[r2SCAN] Sr3Pd4Sb4 in Immm: bulk modulus = 74 GPa
[G0W0@r²SCAN] tetrafluorobenzoquinone in P21/c, No. 14: calculated least direct gap by G0W0 with spin-orbit coupling = 4.38 eV, calculated excess of the least direct gap over the band gap by G0W0 with spin-orbit coupling = 0.01 eV
[r2SCAN] TaWB in Cmcm, No. 63: volume = 13 Å³ per atom
[PBEsol] Y4Se3S2 in C2/m, No. 12, (31-2) slab: surface energy = 0.5 J/m²
[r2SCAN] Mn3Al in I4/mmm, No. 139: density = 5.94 g/cm³, energy above competing phases = -24 meV/atom, cohesive energy = 3.51 eV/atom, states at Fermi level = 0.54 per eV per atom
[r2SCAN] hexagonal niobium disilicide: phonon-limited resistivity at 300 K along the best direction in r2SCAN = 21.36 μΩ cm, ratio of the highest to the lowest resistivity by direction in r2SCAN = 1.86, phonon-limited resistivity at 77 K by Ziman's formula in r2SCAN = 2.49 μΩ cm, rise of the phonon-limited resistivity with temperature at 300 K in r2SCAN = 0.411 % per K, Drude lifetime of the electrons at 300 K in r2SCAN = 13.2 fs, plasma energy in r2SCAN = 3.47 eV [experiment: plasma energy 2.3 eV (optical)]
[HSE06] CdGeSbP in Cc, No. 9: calculated band gap = 0.8 eV
[HSE06, as a correction to r²SCAN+rVV10] distrontium germanide in Pnma, No. 62, (010) slab, atoms: as cut: ionisation energy by HSE06 = 3.46 eV, electron affinity by HSE06 = 2.72 eV
[r2SCAN] Ba24Sr11ZrO36 in Pmmm, No. 47: density = 5.79 g/cm³, energy above competing phases = 41 meV/atom, cohesive energy = 5.26 eV/atom, states at Fermi level = 0.13 per eV per atom
[r2SCAN] AuIn in Pnma, No. 62: energy of formation = -0.3 eV per atom [experiment: AuIn (phase not stated): formation enthalpy -10.8 kcal/mol (298.15 K)]
[r2SCAN] TiNbOs in Cmcm, No. 63, (101) slab: surface energy = 3.0 J/m²
[a hybrid's calculation of manganese's light (HSE06 ΔSCF on r²SCAN+U's structure, scaled to measurement)] La2ZnSnO6 in P21/c, No. 14: energy of Mn²⁺'s emission = 1.766 eV
[r²SCAN+D4] Bi2TiO5 in Cmc21, No. 36: density = 7.29 g/cm³, energy above competing phases = 19 meV/atom
[r²SCAN+rVV10] Ca35RuN12Te18 in P1, No. 1, (110) slab: surface energy = 0.7 J/m²
[r²SCAN+rVV10] In4GeSb4 in I4/m, No. 87: calculated band gap = 0.0 eV
[r2SCAN] Ca2FeReO6 in P21/c: shear modulus = 75 GPa, Young's modulus = 196 GPa
[r2SCAN] SrCu2O4 in P4/mnc, No. 128: energy of formation = -1.4 eV per atom
[r2SCAN] SrNi4Cu8 in I4/mmm, No. 139: bulk modulus = 129 GPa
[a fit to the RPA's screening (on r²SCAN's bands)] Na2AgSc3Se6 in P-31m, No. 162: inverse range of the screening = 1.24 Å⁻¹
[r2SCAN] LiPt3 in Pm-3m, No. 221: density = 17.23 g/cm³, energy above competing phases = 15 meV/atom, cohesive energy = 5.11 eV/atom, states at Fermi level = 0.52 per eV per atom
[r2SCAN] HfTi2N in P63/mmc, No. 194, (10-11) slab: surface energy = 2.1 J/m²
[r²SCAN+rVV10] SbN in P3m1: calculated band gap = 0.5 eV
[r2SCAN] Co2AlB2 in Cmmm, No. 65: largest atomic moment = 0.54 μB, magnetisation = 0.00 T, size of the spin polarisation at Fermi level = 0.00 %, lead of parallel spins over the best other order = -7 meV per magnetic atom
[r²SCAN+rVV10] NbWS4 in Pmmn, No. 59: density = 5.95 g/cm³, energy above competing phases = 16 meV/atom, cohesive energy = 5.63 eV/atom, states at Fermi level = 0.37 per eV per atom